Computed values

cobalt(II) selenide (P63/mmc) by r²SCAN => V/N 14.4 Å3/atom; vs expt.: volume = 15.12 Å³/atom (diffraction)